DFT results

Hf2Ni2Sn (No. 194) by r2SCAN meta-GGA → mean atomic volume 18.3 Å³/atom
MgPd2Pb (No. 225) by r2SCAN meta-GGA → mean atomic volume 17.8 Å³/atom
RbGaH2 (No. 63) by HSE06 hybrid DFT → mean atomic volume 20.5 Å³/atom; vs measured: RbGaH2 (Pnma): volume 19.94 Å³/atom (298 K, diffraction)
LiMnScS3 (P6322) by r²SCAN+rVV10 → mean atomic volume 17.4 Å³/atom